With r2SCAN, we obtain for ZrN (#194) a calculated density of 7.23 g/cm³, an atomisation energy per atom of 7.18 eV/atom and an electronic DOS g(EF) of 0.10 per eV per atom. Measurements on ZrN (Fm-3m) find a cohesive energy of 335 kcal/mol. Measurements on ZrN (phase not stated) find a density of 7.09 g/cm³ (cubic). With r2SCAN, we obtain for Mg15Te4Se11 (#164) a heat of formation of -1.31 eV/atom. With r2SCAN+U, we obtain for Ce7Y2Pt2Pa2O24 (#71) a total magnetic moment per atom of 0.00 Bohr magnetons per atom. With r2SCAN, we obtain for the (211) facet of 3C-GeC (remark: may be polar) a specific surface energy of 2.61 J m⁻². With HSE06, we obtain for BeSiAs2 (#4) a heat of formation of -0.28 eV/atom. With r2SCAN+rVV10, we obtain for the (001) surface of In8As7PS32 (P-4) a specific surface energy of 0.42 J m⁻². With HSE06, we obtain for KTl3Zn2B4O10 (#2) a calculated energy band gap of 3.99 eV. With r2SCAN, we obtain for Mg3V2O8 (Cmce) an EST(h⁺) of 0.60 eV and a depth of the hole polaron level of 1.69 eV. Calculations on In2V2O7 (#227) with HSE06 yield a calculated energy band gap of 1.94 eV. With DD-RSH-CAM with spin-orbit coupling, we obtain for Y6O6(CN2)2Se (#164) a calculated DD-RSH-CAM Eg(min. direct) − Eg(fundamental) of 0.00 eV. Calculations on bixbyite Gd2O3 (site: Gd1) with an estimate of Ce³⁺'s light (PBEsol ΔSCF and a learned potential's force constants, scaled to measurement) yield an estimated Eem (Ce³⁺, 5d→4f) of 2.24 eV. Calculations on K5SbH3I (#99) with HSE06 yield a calculated smallest direct band-gap energy Eg,dir of 2.39 eV and a calculated electronic band gap Eg with SOC included of 2.22 eV.